At the DFT-LDA level, a two-dimensional (2D) nanosheet of CdI2-type PtSe<sub>2</sub> (1-layer slab) shows an ionization energy of 6.06 eV.
At the DFT-LDA level, a two-dimensional (2D) nanosheet of WO<sub>2</sub>F<sub>2</sub> (Cmcm) (1-layer slab) shows an ionization energy of 8.82 eV.
At the hybrid DFT (HSE06) level, a (11-20)-oriented ordered In<sub>0.5</sub>Al<sub>0.5</sub>As<sub>0.5</sub>Sb<sub>0.5</sub> surface (P3m1) (6.5 Å thin film) shows an ionization energy of 5.46 eV.
According to rVV10, a two-dimensional (2D) nanosheet of CdI2-type HfSe<sub>2</sub> (1-layer slab) has an ionization energy of 5.69 eV.
At the PBE+D3(BJ) level, a (11-20)-oriented ordered Ga<sub>0.5</sub>Al<sub>0.5</sub>N surface (P3m1) (4.7 Å thin film) shows an ionization energy of 5.43 eV.
At the PBE+D3(BJ) level, the (11-20) surface of In2NP (P3m1) (3.8 Å film) shows an ionization energy of 5.36 eV.
According to PBE+D3(BJ), a (0001)-oriented beta-Si<sub>3</sub>N<sub>4</sub> surface (4.4 Å thin film) has an ionization energy of 5.66 eV.
According to DFT (PBE), a two-dimensional (2D) nanosheet of PbBr<sub>2</sub> (Cmce) (thickness of 4 layers) has an ionization energy of 6.81 eV.
According to hybrid DFT (HSE06), a Br atom occupying a Te lattice site in a sheet of MoSTe (1 in every 12 substituted) (remark: doubtful) has an ionization energy of 5.04 eV.
At the PBE+D3(BJ) level, a two-dimensional (2D) nanosheet of Sb<sub>2</sub>Te<sub>3</sub> (R-3m) (thickness of 3 layers) shows an ionization energy of 4.56 eV.
At the HSE03 level, the (11-20) surface of w-BN (P63mc) (6.4 Å film) shows an ionization energy of 7.19 eV.
According to DFT (PBE), a (100)-oriented Y<sub>2</sub>Si<sub>3</sub>N<sub>4</sub>O<sub>3</sub> surface (P-42<sub>1</sub>m) (11.4 Å thin film) has an ionization energy of 4.56 eV.
According to DFT (r2SCAN), the (001) surface of rock-salt RbF (Fm-3m) (8.6 Å film) has an ionization energy of 6.08 eV.
Experiment gives ZnS (phase not stated) an ionisation energy of 7.6 eV. At the DFT (PBE) level, a (11-20)-oriented 9R-ZnS surface (7.5 Å thin film) shows an ionization energy of 6.31 eV.
According to DFT (r2SCAN), a (100)-oriented Hf<sub>2</sub>LaKO<sub>6</sub> surface (I-42m) (8.5 Å thin film) has an ionization energy of 6.11 eV.
At the r²SCAN+rVV10 level, the (11-20) surface of CuPt-ordered GaAlAs2 (R3m) (4.0 Å film) shows an ionization energy of 5.71 eV.
According to hybrid DFT (HSE06), the (110) surface of Pb2OFCl (Cmme) (10.6 Å film) has an ionization energy of 6.35 eV.
At the DFT-LDA level, a (100)-oriented ordered Ge<sub>0.2</sub>Si<sub>0.8</sub> surface (C2/m) (11.3 Å thick hydrogen-passivated film) shows an ionization energy of 4.92 eV.
According to DFT (PBE), a sheet of WMoS4 (Pmmn) (2 layers) has an ionization energy of 5.35 eV.
According to DFT-LDA, a two-dimensional (2D) nanosheet of BiSbTe<sub>3</sub> (R3m) (thickness of 2 layers) has an ionization energy of 5.07 eV.
Experimentally, GaSe (P-6m2) has an ionisation energy of 5.4 eV (ultraviolet photoemission in ultrahigh vacuum). According to DFT-LDA, a two-dimensional (2D) nanosheet of GaSe (P-6m2) (thickness of 4 layers) has an ionization energy of 5.37 eV.
At the HSE03 level, the (110) surface of TiSnS4 (Imma) (5.0 Å film) shows an ionization energy of 6.43 eV.
According to DFT (PBEsol), a (110)-oriented ordered PbSe<sub>0.5</sub>Te<sub>0.5</sub> surface (Pmc2<sub>1</sub>) (15.9 Å thin film) has an ionization energy of 4.51 eV.
According to DFT (r2SCAN), the (11-20) surface of CuPt-ordered InGaAs2 (R3m) (8.3 Å film) has an ionization energy of 5.19 eV.